Simulation summary

According to DFT-HSE06, Ba5Al12SnO24 (barium aluminum tin oxide) (P3) has a calculated energy band gap of 5.31 eV. At the DFT-HSE06 level, LiCdGaS3 (Pnnm) shows a calculated energy band gap of 2.26 eV. According to DFT-r2SCAN, SmAl4C3N (P21/m) (remark: 4f levels left out) has a calculated energy band gap of 0.86 eV. At the DD-r²SCANH with spin-orbit coupling level, Cu12SnSi5O18 (P1) shows a calculated energy band gap of 2.99 eV. According to DFT-r2SCAN, LiMo3O2N2 (P21/m) has a calculated energy band gap of 0.00 eV. According to DFT-HSE06, BiAsS3 (P21/c) has a calculated energy band gap of 2.16 eV. At the DFT-HSE06 level, Ta3SbO9 (P21/m) shows a calculated energy band gap of 3.70 eV. At the DFT-r2SCAN level, Mg3N2 (magnesium nitride) (R-3c) shows a calculated energy band gap of 1.82 eV. In the lab, Mg3N2 (Ia-3) shows a band gap of 2.8 eV. According to DD-r²SCANH, K3VO4 (potassium vanadium oxide) (P213) has a calculated energy band gap of 7.98 eV. At the r²SCAN0 level, CaO (calcium oxide) (Pm-3m) shows a calculated energy band gap of 5.58 eV. When CaO (Fm-3m) is measured, the band gap is 7.03 eV. At the HSEsol level, Zn2SiS4 (C2221) shows a calculated energy band gap of 3.71 eV. According to DFT-r2SCAN, RbSc2ThTe2 (rubidium scandium thorium telluride) (P4/mmm) has a calculated energy band gap of 0.00 eV. At the DFT-HSE06 level, MnZn5Sn5SiSb3As9 (P1) shows a calculated energy band gap of 0.66 eV. At the DFT-HSE06 level, FeSb8(BF4)7F36 (Cm) shows a calculated energy band gap of 5.15 eV. At the DFT-HSE06 level, Gd7HfV7SiO32 (I222) shows a calculated energy band gap of 4.01 eV. At the DFT-r2SCAN level, Mg3Cd5O8 (magnesium cadmium oxide) (R-3m) shows a calculated energy band gap of 0.79 eV. At the DFT-r2SCAN level, Mg2CdAs2 (P-3m1) shows a calculated energy band gap of 0.62 eV. At the r²SCAN+rVV10 level, GdIn17As6Se36 (P1) shows a calculated energy band gap of 1.08 eV. According to GW (G0W0 from r²SCAN), LiMg2GaTe4 (I-42m) (start: r²SCAN) has a calculated energy band gap of 3.30 eV. At the DFT-r2SCAN level, W3Ni4Pd4 intermetallic (C2/m) shows a calculated energy band gap of 0.00 eV. According to DFT-HSE06, BiAl2Te4 (bismuth aluminum telluride) (P-4n2) has a calculated energy band gap of 1.34 eV. According to DFT-r2SCAN, Rb6K12Tm6RhV11O48 (P31m) (remark: 4f levels left out) has a calculated energy band gap of 1.56 eV. At the DFT-r2SCAN level, SrSi2S5 (R-3c) shows a calculated energy band gap of 3.17 eV. At the r²SCANh level, Sr3TeO6 (P21/c) shows a calculated energy band gap of 5.08 eV. According to evGW0, monoclinic LaTaO4 has a calculated energy band gap of 5.83 eV. At the DFT-HSE06 level, MnFeSi2N4 (Pc) shows a calculated energy band gap of 3.37 eV. At the DFT-HSE06 level, NbO(AsO4) (P4/n) shows a calculated energy band gap of 5.18 eV. At the DFT-HSE06 level, Ba3Sr9Bi4I4Br8 (P4/mmm) shows a calculated energy band gap of 1.53 eV. According to DFT-HSE06, Al2(SeO4)3 (P213) has a calculated energy band gap of 5.41 eV. According to DFT-HSE06, IrIn20Sb19 (I-4) has a calculated energy band gap of 0.98 eV. According to DFT-HSE06, NaCu3Hf2O6 (sodium copper hafnium oxide) (C2/m) has a calculated energy band gap of 3.68 eV. According to DFT-HSE06, Ca3CuAsSe2 (P63/mmc) has a calculated energy band gap of 1.03 eV.